Simulation summary

formula & space group & case & measured & method & volume [Å³/atom] \\
\hline
WMo3 & C2/m & - & - & PET-OMat-S (machine-learned potential) & 15.9 \\
La3YO4Cl4 & I4mm, No. 107 & - & - & PBE & 19.3 \\
ordered In0.5GaAl0.5O3 & R3, No. 146 & - & - & MACE-MPA-0+D3(BJ) (machine-learned potential) & 10.2 \\
IrRhNiAl3 & P4mm, No. 99 & - & - & LDA & 12.5 \\
ordered HgS0.5Se0.5 & Cm, No. 8 & - & - & r2SCAN & 27.9 \\
TaWMo2Ge4Si4 & Imm2, No. 44 & under an applied pressure of 10 GPa & - & PBE & 14.1 \\
ordered W0.5Mo0.5Si2 & C2/m, No. 12 & - & - & PET-MAD-S 1.6 (machine-learned potential) & 13.3 \\
Ni4AgCoSn2 & R3m, No. 160 & - & - & PBEsol & 13.4 \\
PdCu5Sn2 & Pm, No. 6 & -0.5% [100] uniaxial strain & - & r2SCAN & 14.4 \\
wurtzite BP & P63mc, No. 186 & - & BP (F-43m): volume = 11.77 Å³/atom (diffraction) & PBE & 11.7 \\
Ca2NF & P-3m1 & - & - & PBE+D3 & 15.9 \\
GaY3N4 & P-43m & - & - & revPBE & 17.0 \\